6H-Ba3ZnRu2O9: calculated and measured properties

Debye temperature
- calculated, r2SCAN: 392 K
- expt.: 390 K (polycrystal, calorimetric, heat capacity)